compound & space group & case & method & remark & result & measured \\
\hline
RuNbK$_2$O$_6$ & Fm$\bar{3}$m & - & HSE12s & - & average DOS within approximately ±0.4 eV of the Fermi level 0.422 states/eV per atom & - \\
MoTaN & P4/nmm & substitutional B on the N site (BN), 1-in-8 replacement & r2SCAN & doubtful & ΔE$_{sub}$ 1.72 eV & - \\
ordered Si$_{0.5}$Ge$_{0.25}$Sn$_{0.25}$ & I2$_1$2$_1$2$_1$ & substitutional P on the Si site (PSi) (next to 2 Ge and 2 Si), 1-in-16 replacement & PET-OMat-S (machine-learned potential) & - & ΔE$_{sub}$ 0.25 eV & - \\
CoFeSi(10$\bar{1}$0) surface & P$\bar{6}$2m & 5.1 Å thick film & HSE06 & doubtful: it includes the strain energy of another functional's geometry & E$_{surf}$ 2.35 J m⁻² & - \\
MoSi2-type AlAu$_2$(100) surface & - & 10.0 Å thick film & MACE-MPA-0 (machine-learned potential) & - & E$_{surf}$ 1.06 J m⁻² & - \\
GaPtZr$_4$(101) surface & P4/mcc & 8.4 Å thick film & PBEsol & - & E$_{surf}$ 1.87 J m⁻² & - \\
Ga$_2$PdHf$_6$(10$\bar{1}$0) surface & P$\bar{6}$2m & 6.7 Å thick film & LDA & doubtful: it includes the strain energy of another functional's geometry & E$_{surf}$ 2.39 J m⁻² & - \\
WFr$_2$OCl$_5$(100) surface & I4mm & 10.7 Å thick film & r2SCAN+rVV10 & - & average DOS within approximately ±0.2 eV of the Fermi level 0.519 states/eV per atom & - \\
YScN2 & C2/m & neutral Y vacancy (site 1 of 2), 32-atom cell, from the pure elements & r2SCAN+D3(BJ)-ATM & doubtful: it includes the strain energy of another functional's geometry & ΔE$_f$ 9.66 eV & - \\
Sr4Ti3O10 & I4/mmm & - & DSH & - & calculated widest band gap in the vicinity of the Fermi level 4.499 eV; calculated ε(lowest unoccupied) − ε(highest occupied) 4.499 eV & Sr4Ti3O10 (I4/mmm): band gap 3.39 eV (film, 49.3 nm, in the basal plane, ellipsometry and reflectivity) \\
Al$_3$Rh$_2$Nb(110) surface & P4/mmm & 10.4 Å thick film & PBEsol & - & work function Φ 4.62 eV & - \\
Al$_2$CuSe$_4$ & P$\bar{4}$2m & substitutional P on the Se site (PSe), 1-in-16 replacement & r2SCAN+SOC & doubtful: it includes the strain energy of another functional's geometry & ΔE$_{sub}$ 1.37 eV & - \\
Pb$_4$MgSe$_5$(010) surface & C2/m & 8.4 Å thick film & PBEsol & - & E$_{vac}$ − E$_{VBM}$ 4.71 eV & - \\
ordered WSe$_{0.5}$Te$_{1.5}$ & Pm & nanosheet, 2 monolayers & HSE06+D3(BJ) & - & calculated band gap E$_g$ 0.00 eV & - \\
LaGe$_5$ & Immm & substitutional Sn on the Ge site (SnGe) (10-fold site), 1-in-20 replacement & vdW-DF3-opt2 & doubtful: it includes the strain energy of another functional's geometry & ΔE$_{sub}$ -0.02 eV & - \\
Al$_2$BaS$_4$(100) surface & I422 & 15.3 Å thick film & r2SCAN+D4 & - & E$_{surf}$ 0.35 J m⁻² & - \\
ordered Zn$_{0.5}$Cd$_{0.5}$SnAs$_2$ & I$\bar{4}$ & - & rev-vdW-DF2 & doubtful: the pseudopotential, basis or grid may have caused an error & highest zone-center phonon frequency of the computed cell 214.5 1/cm & - \\
VMo$_2$Se$_6$ & Cm & nanosheet, 1-layer slab & r2SCAN+rVV10 & doubtful: it includes the strain energy of another functional's geometry & enthalpy of formation -0.68 eV atom⁻¹ & - \\
ordered InP$_{0.5}$Sb$_{0.5}$ & P1 & neutral Sb vacancy (VSb) (site 1 of 2), 36-atom cell, μ$_i$ = μ$_i$(pure element) & PBEsol & - & ΔE$_f$ 2.19 eV & - \\
NbYSi & P4/nmm & - & r2SCAN+D3(BJ) & - & calculated band gap E$_g$ 0.00 eV & - \\
LiLa2FeO6 & R-3 & Pd substituting for Fe, 1 in 4 & r2SCAN & not the ground state & net spin magnetization integrated over the cell 10 Bohr magnetons; largest on-site spin moment 2.450 Bohr magnetons & - \\
ordered Cs$_{0.5}$Rb$_{0.5}$CdP & P$\bar{3}$m1 & substitutional Ge on the P site (GeP), 1-in-8 replacement & PBEsol+D3(BJ) & doubtful & net spin magnetization integrated over the cell 0.467 Bohr magnetons; largest on-site spin moment 0.047 Bohr magnetons & - \\
MgZr3 & Fmmm & - & PBEsol & - & elastic-constant Debye temperature T$_D$ 333.6 K & - \\
Mo$_3$V$_8$Ti & P3m1 & substitutional Ta on the vanadium site ($\mathrm{Ta_{V}}$) (site 1 of 4), 1-in-24 replacement & MACE-MPA-0 (machine-learned potential) & - & ΔE$_{sub}$ 0.62 eV & - \\